C10H6F6N2O2 (P-1) by revM11 -> calculated band gap 9.30 eV
WIr3Co2 (C2/m), -2.25% uniaxial strain along [001], other dimensions held by DFT-PBEsol -> average distance from each atom to its closest neighbor 2.586 angstrom, smallest first-neighbour distance of iridium 2.567 angstrom, distance from Ir to its farthest first-shell neighbor 2.720 angstrom
ordered CdTe0.75Se0.25 (P-43m), +0.8% biaxial strain in the (001) plane by BLYP -> calculated band gap 0.43 eV
scandium pyrogermanate (C2/m), at 9 GPa by DFT-PBEsol -> m_e* 0.59 m₀
MgTa2O6 (P42/mnm), -3% biaxial strain in the (001) plane by DFT-r2SCAN -> average volume per atom 10.9 Å^3/atom [experiment: unstrained MgTa2O6 (P42/mnm): volume 11.38 Å³/atom (diffraction)]
C4H6AuF6N2P (Pa-3), +1% uniaxial strain along [110] by r²SCAN+D3(BJ) (remark: doubtful) -> hole conductivity effective mass (directional harmonic mean) 5.020 m₀
Pb3P4 (P-43m) by DFT-PBEsol -> E_f 0.39 eV/atom
tungsten diselenide (P-6m2), +3% biaxial strain in the (0001) plane, other dimensions held by GFN1-xTB (tight binding) (remark: doubtful: it relaxed to a cell whose proportions differ from the given one's by over 8%) -> calculated E_g^dir 1.586 eV [experiment: unstrained WSe2 (P63/mmc): smallest direct gap 1.69 eV (0 K, reflectance of the A exciton)]